Task: estimate the PET-OMat-S (machine-learned potential) result for intermetallic Ce₃In (No. 221) ((110) biaxial strain, ε_∥ = +1.5%, ε_⊥ = 0).
Answer: strain-induced change in total energy 4.218 meV atom⁻¹ and average in-plane stress (tensile positive) 1.532 GPa

Task: estimate the DFT-PBEsol result for the copper thallium selenide Cu₂TlSe₂ (No. 139) (under biaxial strain of +2.4% in the (100) plane).
Answer: electronic density of states near the Fermi level (within about 0.2 eV) 0.443 states/eV per atom, strain-induced change in total energy 4.897 meV atom⁻¹ and average in-plane stress (tensile positive) 1.723 GPa

Q: What does CHGNet 0.3.0 (machine-learned potential) give for ordered Ba₀.₅Sr₀.₅MnO₃ (No. 187)?
A: The V/N is 13.7 A^3/atom.

Task: estimate the DFT-PBEsol result for orthorhombic zinc germanium dinitride (under biaxial strain of +3% in the (001) plane).
Answer: first-shell Ge bond distance (max.) 1.899 Å

Task: estimate the MACE-MPA-0 (machine-learned potential) result for ordered Sn₀.₅Ge₀.₅AlO₃ (No. 146) (under biaxial strain of +1.2% in the (0001) plane).
Answer: V/N 10.8 A^3/atom

Q: What does DFT-PBE give for In₂NAs (No. 31) (in the unit cell of In₂NSb)?
A: The electronic density of states near the Fermi level (within about 0.2 eV) is 0.314 states/eV per atom.

Q: What does DFT-HSE06 give for PbRb₂SeSO₆ (No. 166) (in the unit cell of Rb₂CdSeSO₆)?
A: The calculated energy gap is 4.84 eV.

Task: estimate the rigid-ion Morse (force field) result for tin(IV) oxide (No. 87) (uniaxial strain ∥ [001]: +1.6%).
Answer: V/N 15.2 A^3/atom
As measured, unstrained SnO2 (P42/mnm) has a volume of 11.91 Å³/atom (diffraction).

Task: estimate the EAM (force field) result for intermetallic FeCoPt₂ (No. 47) (remark: without LO-TO splitting).
Answer: highest Γ-point phonon frequency 240 cm-1

Task: estimate the vdW-DF-cx result for In2Ga2P3Sb (Amm2).
Answer: V/N 25.5 A^3/atom

Q: What does DFT-PBE give for Hg6SSe5 (P3m1)?
A: The V/N is 30.2 A^3/atom.

Task: estimate the optB88-vdW result for intermetallic NiAg₂Cu₄ (No. 107).
Answer: calculated energy gap 0.00 eV

Task: estimate the DFT-PBE result for B2Te5 (I4/m).
Answer: Hill shear modulus 19.51 GPa, Young's modulus E in the Hill approximation 44.28 GPa, C11 47.02 GPa, C12 -10.77 GPa and C13 8.72 GPa

Q: What does DFT-r2SCAN give for Zr₃Si₅C₄Ge₄ (No. 156) (under 5 GPa)?
A: The V/N is 16.7 A^3/atom.

Task: estimate the DFT (LDA) result for δ-titanium(III) nitride (uniaxial strain ∥ [001]: +3%).
Answer: V/N 9.3 A^3/atom
In experiments on unstrained TiN (Fm-3m), the volume is 9.51 Å³/atom (diffraction).

Q: What does DFT-PBEsol give for intermetallic Ti₂W₃ (No. 69)?
A: The electronic density of states near the Fermi level (within about 0.2 eV) is 1.134 states/eV per atom.

Task: estimate the DFT-PBE result for the sodium calcium tantalum oxide NaCa₂Ta₃O₁₀ (No. 123).
Answer: V/N 14.5 A^3/atom

Task: estimate the DFT (LDA) result for TaNb5 (P2/m).
Answer: electronic density of states near the Fermi level (within about 0.2 eV) 1.407 states/eV per atom

Task: estimate the SevenNet-0 (machine-learned potential) result for the lead ruthenium zirconium oxide Pb₂RuZrO₆ (No. 87).
Answer: V/N 13.6 A^3/atom

Q: What does DFT-PBE give for RbZrFeAs2 (I-4m2) (spins alternating (110) planes) (remark: doubtful)?
A: The electronic density of states near the Fermi level (within about 0.4 eV) is 0.693 states/eV per atom.

Task: estimate the GW (G0W0 from PBE) result for the cadmium zinc sulfide Cd₂ZnS₃ (No. 156).
Answer: calculated energy gap 1.89 eV

Q: What does TPSS give for intermetallic BaMg₂Bi₂ (No. 164)?
A: The m_h* (harmonic average over directions) is 0.129 m0.

Q: What does revPBE give for ordered W₀.₅Mo₀.₅O₃ (No. 38) ((001) biaxial strain, ε_∥ = +2%, ε_⊥ = 0)?
A: The strain-induced change in total energy is 11.28 meV atom⁻¹ and the average in-plane stress (tensile positive) is 5.784 GPa.

Q: What does DFT (LDA) give for NiAs-type scandium monotelluride (under biaxial strain of +1% in the (0001) plane)?
A: The electronic density of states near the Fermi level (within about 0.2 eV) is 0.775 states/eV per atom.

Task: estimate the DFT-PBEsol result for strontium digallide (No. 191) (uniaxial strain ∥ [11̄00]: +1.6%).
Answer: length of lattice vector a 4.364 Å, unit-cell parameter c 4.693 Å, volumetric mass density 4.918 g/cc, mean nearest-neighbour (NN) spacing 2.809 Å, distance from gallium to the closest atom in its first coordination shell 2.502 Å and first-shell Ga bond distance (max.) 2.519 Å
Measurements on unstrained SrGa2 (AlB2 type, P6/mmm) find a = 4.345 Å.

Q: What does RPBE give for intermetallic Ta₃Ga₂ (No. 127)?
A: The electronic density of states near the Fermi level (within about 0.2 eV) is 0.320 states/eV per atom.

Q: What does DFT-PBEsol give for ordered PtGe₀.₅Si₀.₅ (No. 31) (under 20 GPa)?
A: The electronic density of states near the Fermi level (within about 0.2 eV) is 0.215 states/eV per atom.

Task: estimate the DFT-PBEsol result for diamond-cubic germanium (No. 227) (under 8 GPa).
Answer: calculated minimum direct band gap 0.800 eV

Q: What does vdW-DF-C09 give for WSn3Se3Te5 (P3m1)?
A: The electronic density of states near the Fermi level (within about 0.4 eV) is 0.521 states/eV per atom.

Q: What does DFT-PBEsol give for In (Fm-3m)?
A: The volumetric mass density is 7.499 g/cc, the mean nearest-neighbour (NN) spacing is 3.301 Å, the length of lattice vector a is 4.668 Å and the average In-site bond length (12 nearest neighbors) is 3.301 Å.
Experiment gives In (distorted fcc, I4/mmm) a density of 7.3 g/cm³.

Task: estimate the PET-OMAD-S (machine-learned potential) result for intermetallic Ru₂Rh (No. 63) (under biaxial strain of -2% in the (100) plane).
Answer: V/N 13.0 A^3/atom

Task: estimate the DFT-PBE result for manganese germanium nitride (No. 156) (under biaxial strain of +1% in the (0001) plane) (remark: not the ground state).
Answer: length of lattice vector a 3.074 Å, unit-cell parameter c 5.614 Å, volumetric mass density 5.623 g/cc, mean nearest-neighbour (NN) spacing 1.922 Å, distance from nitrogen to the closest atom in its first coordination shell 1.903 Å and first-shell N bond distance (max.) 2.138 Å
In the lab, unstrained MnGeN2 (MgGeN2 type, orthorhombic, Pna21) shows a density of 5.15 g/cm³ (hydrostatic displacement in CCl4).